[DFT-r2SCAN] CdCsF₆Sc (#74): cell volume per atom = 18.6 Å3/atom
[DFT-r2SCAN] La₅RhZn₄ (#123): cell volume per atom = 25.7 Å3/atom
[r2SCAN+rVV10] C₆H₁₁BrN₂O (#2): cell volume per atom = 9.5 Å3/atom [measured: volume 9.96 Å³/atom (133 K, diffraction)]
[r2SCAN+rVV10] Ra2AsBr (R-3m): cell volume per atom = 41.6 Å3/atom
[DFT-r2SCAN] FePSc (#189): cell volume per atom = 14.1 Å3/atom
[r2SCAN+U+rVV10] RbCu2MnCl8 (P-1): cell volume per atom = 24.5 Å3/atom
[DFT-r2SCAN] Au₃CuSi₄Y₂ (#115): cell volume per atom = 17.9 Å3/atom
[DFT-r2SCAN] AlRh₄Zn₃ (#123): cell volume per atom = 13.2 Å3/atom
[r2SCAN+rVV10] Ba2CuZrS5 (Cmc21): cell volume per atom = 24.3 Å3/atom
[r2SCAN+U] F₄LiMn (#109): cell volume per atom = 11.1 Å3/atom
[DFT-r2SCAN] BiCMgY₂ (#123): cell volume per atom = 21.9 Å3/atom
[r2SCAN+rVV10] C20H24Cl4N2O4Pd (P-1): cell volume per atom = 10.0 Å3/atom
[DFT-r2SCAN] Cu₂Pd₄Pt₃ (#12): cell volume per atom = 14.3 Å3/atom
[DFT-r2SCAN] Ni₆Pd₆Y (#71): cell volume per atom = 13.8 Å3/atom
[r2SCAN+U] CsGeI₆Np (#5): cell volume per atom = 52.3 Å3/atom
[r2SCAN+U] Co₆O₂₄P₇ (#11): cell volume per atom = 11.5 Å3/atom